Computed values

orthorhombic MoF₅ (space group Pbcm, No. 57) by r2SCAN+U+rVV10 (remark: without LO-TO splitting) => highest Γ-point phonon frequency 764 1/cm [expt.: MoF5 (C2/m): highest zone-centre phonon 762 cm⁻¹ (powder, 298 K, infrared spectroscopy)]
orthorhombic SnBa₃O₄ (space group Pmn2₁, No. 31) by r²SCAN (remark: has imaginary modes; without LO-TO splitting) => highest Γ-point phonon frequency 513 1/cm
trigonal Ru₂MgO₆ (space group P321, No. 150) by r²SCAN (remark: without LO-TO splitting) => highest Γ-point phonon frequency 722 1/cm
monoclinic TaLaON₂ (space group P2₁/c, No. 14) by r²SCAN (remark: without LO-TO splitting) => highest Γ-point phonon frequency 943 1/cm
Li5AlO4 (space group Pmmn) by r²SCAN (remark: without LO-TO splitting) => highest Γ-point phonon frequency 769 1/cm
rhombohedral In₄CdP₄S (space group R3m, No. 160) by r2SCAN+rVV10 (remark: without LO-TO splitting) => highest Γ-point phonon frequency 335 1/cm
HgCdTe2 (space group I-42d) by r2SCAN+rVV10 (remark: without LO-TO splitting) => highest Γ-point phonon frequency 153 1/cm
trigonal CoAs₂O₆ (space group P3̄1m, No. 162) by PBEsol+U (remark: without LO-TO splitting) => highest Γ-point phonon frequency 710 1/cm
monoclinic TaScMg₂N₄ (space group P2/m, No. 10) by r²SCAN (remark: has imaginary modes; without LO-TO splitting) => highest Γ-point phonon frequency 708 1/cm
trigonal CoSb₂O₆ (space group P3̄1m, No. 162) by r2SCAN+U (remark: without LO-TO splitting) => highest Γ-point phonon frequency 662 1/cm
monoclinic Y₂SrTe₄ (space group P2/m, No. 10) by r2SCAN+rVV10 (remark: without LO-TO splitting) => highest Γ-point phonon frequency 191 1/cm
cubic PtCa₆O₈ (space group Fm3̄m, No. 225) by r²SCAN (remark: without LO-TO splitting) => highest Γ-point phonon frequency 527 1/cm
hexagonal AlI₃O₉ (space group P6₃, No. 173) by r²SCAN (remark: without LO-TO splitting) => highest Γ-point phonon frequency 841 1/cm
NiScF6 (space group R-3) by r2SCAN+U (remark: without LO-TO splitting) => highest Γ-point phonon frequency 625 1/cm
monoclinic LuCs₂F₅ (space group C2/m, No. 12) by r²SCAN (remark: without LO-TO splitting) => highest Γ-point phonon frequency 513 1/cm
hexagonal CrTiAs (space group P6̄2m, No. 189) by r²SCAN (remark: without LO-TO splitting) => highest Γ-point phonon frequency 323 1/cm